First-principles data

formula & symmetry & system & observed & theory & remark & result \\
\hline
delta-UO$_{3}$ & - & - & volume = 18.06 Å³/atom (diffraction) & PBEsol & - & atomic volume 17.6 Å³ per atom \\
ordered BeHg$_{0.5}$Zn$_{0.5}$S$_{2}$ & Cm & (010) face, 7.3 Å slab & - & r²SCAN & - & surface energy γ 0.30 J/m² \\
CaMg$_{4}$Ag$_{2}$ & P4$_{2}$/mnm & (001) face, 4.5 Å slab & - & HSE06 & doubtful & density of states N(E) averaged over approximately E$_{F}$ ± 0.2 eV 0.334 states/eV per atom \\
Ga$_{7}$SeN$_{8}$ & Cm & long dopant–dopant distance & - & LDA & - & calculated widest DOS gap near the Fermi level E$_{F}$ 0.747 eV; calculated energy gap between occupied and unoccupied states 0.747 eV \\
CuCNS & P6$_{3}$mc & Ca$_\text{Cu}$ defect, 1 of 8 replaced & - & PBEsol & - & substitution energy E$_{sub}$ -0.69 eV \\
Ta$_{8}$Au & I4/mmm & (001) face, 5.1 Å slab & - & r²SCAN & - & vacuum work function 3.72 eV \\
W$_{3}$Se$_{3}$S$_{2}$Te & Cm & - & - & HSE06+D3 & - & S–neighbour distance averaged over the 3 closest atoms 2.397 Å; Se–neighbour distance averaged over the 3 closest atoms 2.518 Å \\
SrLaIr$_{2}$Ga$_{2}$ & P$\bar{3}$m1 & - & - & SevenNet-0 (machine-learned potential) & - & ΔH$_{f}$ -0.64 eV per atom \\
KMnCl$_{3}$ & P$\bar{1}$ & Cr$_\text{Mn}$ defect, 1 of 6 replaced & - & r²SCAN & - & mean dopant–neighbour distance over the 4 closest atoms 2.354 Å; change in average atomic volume 7.521 % \\
BaRh2GeP & I4mm & (100) surface, 8.0 Å film & - & HSE06 & - & density of states N(E) averaged over approximately E$_{F}$ ± 0.2 eV 0.324 states/eV per atom \\
Ti$_{2}$In$_{3}$ & P4/m & (110) face, 9.5 Å slab & - & r2SCAN+SOC & - & density of states N(E) averaged over approximately E$_{F}$ ± 0.2 eV 0.887 states/eV per atom \\
CaBi & - & (10$\bar{1}$0)-cut slab, thickness ≈ 13 Å, Mg substituted for the outermost Ca & - & rev-vdW-DF2 & - & vacuum work function 4.42 eV \\